As measured, TlAsSe2 (P21/c) has a volume of 27.29 Å³/atom (293 K, diffraction). When TlAsSe2 [R3m] is calculated with LC-ωPBE+SOC, the V/N is 25.9 Å^3/atom.

When TiMoGe2Si2 [Amm2] (+1% uniaxial strain along [001]) is calculated with SOGGA, the V/N is 14.3 Å^3/atom.

We ran PBEsol on magnesium germanium nitride [R-3m] and found that its V/N is 9.5 Å^3/atom.

When Mg2ZrPt4Ge [P4/mmm] is calculated with OFR2, the V/N is 16.0 Å^3/atom.

When Fr2RhF5 [P4/mmm] (biaxial ε_∥ = -1%, (001) plane) is calculated with PBEsol, the V/N is 22.2 Å^3/atom.

We ran r2SCAN on YIn2Al [P4/mmm] and found that its V/N is 22.8 Å^3/atom.

As measured, unstrained Nb3Au2 (I4/mmm) has a volume of 17.34 Å³/atom (diffraction). When Nb3Au2 [I4/mmm] (biaxial ε_∥ = -2.4%, (001) plane) is calculated with PBEsol, the V/N is 16.9 Å^3/atom.

We ran SevenNet-0 (machine-learned potential) on MgRuO4 [Pnc2] (biaxial ε_∥ = +1.6%, (001) plane) and found that its V/N is 11.3 Å^3/atom.

When MgTiZn2 [Fm-3m] is calculated with HSE12, the V/N is 16.1 Å^3/atom.

When TiCuAl3 [P3m1] is calculated with PET-MAD-S 1.6 (machine-learned potential), the V/N is 16.3 Å^3/atom.

When K2PCl5 [I4mm] is calculated with PBEsol, the V/N is 27.5 Å^3/atom.

We ran PET-MAD-S 1.6 (machine-learned potential) on Ru2Rh4In5Ga [I4mm] (+2% uniaxial deformation along [110]) and found that its V/N is 16.1 Å^3/atom.